Calculated properties

With vdW-DF-cx, we obtain for the lanthanum osmium antimonide LaOs4Sb12 in Im-3, cubic a cell parameter a of 9.332 angstrom. When it is measured, a = 9.308 Å.
With r²SCAN+D3, we obtain for Ti2GeC MAX phase a cell parameter a of 3.066 angstrom and a cell length c of 12.849 angstrom. In experiments on it, a = 3.079, c = 12.93 Å (H-phase, X-ray diffraction).
With BLYP, we obtain for cesium lithium sulfate in Pnma, orthorhombic a cell parameter a of 9.168 angstrom, a b of 5.570 angstrom and a cell length c of 9.749 angstrom. Measurements on CsLiSO4 (Pnma) find a = 8.82, b = 5.456, c = 9.456 Å (diffraction, on the paper's own axes).
Calculations on mixed-valence perovskite CsAuI3 with r²SCAN0 yield a cell parameter a of 8.398 angstrom and a cell length c of 12.274 angstrom. Experiment gives it a = 8.285, c = 12.085 Å (tetragonal distorted perovskite, single crystal, 298 K, single-crystal X-ray diffraction).
Calculations on neodymium orthoferrite in Pnma, orthorhombic with HSEsol yield a cell parameter a of 5.564 angstrom, a b of 7.690 angstrom and a cell length c of 5.398 angstrom. As measured, it has a = 5.584, b = 7.764, c = 5.453 Å (powder XRD, on the paper's own axes).
Calculations on CaCl2-type CaBr2 in Pnnm with PBE yield a cell parameter a of 6.689 angstrom, a b of 6.975 angstrom and a cell length c of 4.379 angstrom. In experiments on it, a = 6.584, b = 6.871, c = 4.342 Å (diffraction, on the paper's own axes).
With PBE0, we obtain for α-NbO2 in I41/a a cell parameter a of 13.716 angstrom and a cell length c of 5.938 angstrom. In experiments on it, a = 4.837 Å (tetragonal, subcell; superstructure a is 2√2 times larger, X-ray and electron diffraction).
Calculations on alpha-quartz-type gallium arsenate with rev-vdW-DF2 yield a cell parameter a of 4.990 angstrom and a cell length c of 11.518 angstrom. Experimentally, GaAsO4 (P3121) has a = 5 Å (low quartz type).